orthorhombic Zr₂HfTaGe₄ (Pmmm, orthorhombic), 1 + 1 superlattice by GGA-PBE => V/N 18.6 Å³/atom
Cu2ClBr (Pmc21) by GGA-PBEsol => V/N 20.1 Å³/atom
tetragonal NiVPt (P4/mmm, tetragonal), 2 + 2 superlattice by GGA-PBEsol => V/N 14.5 Å³/atom
MoCrAlC (P63mc) by PET-OMat-S (machine-learned potential) => V/N 12.3 Å³/atom
In3PSb2 (P3m1) by WC => V/N 32.0 Å³/atom
trigonal HfTi (P3̄m1, trigonal), 2 + 2 superlattice by SCAN => V/N 19.5 Å³/atom
monoclinic MgZnSi₂O₆ (P2/m, monoclinic), 2 + 2 superlattice by revPBE (remark: doubtful: it relaxed to a cell whose proportions differ from the given one's by over 8%) => V/N 9.8 Å³/atom
orthorhombic InAlAsSb (Pmm2, orthorhombic) by PET-MAD-S 1.6 (machine-learned potential) => V/N 28.7 Å³/atom
rhombohedral Pb₃CdS₄ (R3̄m, rhombohedral) by GGA-PBE => V/N 25.8 Å³/atom
orthorhombic Cd₂Zn₂SeTe₃ (Pmm2, orthorhombic) by GGA-PBE => V/N 31.1 Å³/atom
rhombohedral MgZnSnSiO₆ (R3, rhombohedral), 2 + 2 superlattice by rigid-ion Morse (force field) => V/N 9.9 Å³/atom
tetragonal CsRbBr₂ (P4/mmm, tetragonal), 1 + 1 superlattice by GGA-PBEsol => V/N 35.7 Å³/atom
La2CF (R-3m) by optB88-vdW => V/N 19.9 Å³/atom
SnPtS4 (C2/m) by rev-vdW-DF2 => V/N 21.1 Å³/atom
orthorhombic PtNiGe₂ (Pmn2₁, orthorhombic) by DFT-LDA => V/N 14.6 Å³/atom
hexagonal CdS by PET-MAD-S 1.6 (machine-learned potential) => V/N 25.4 Å³/atom [measured: volume 25.12 Å³/atom (diffraction)]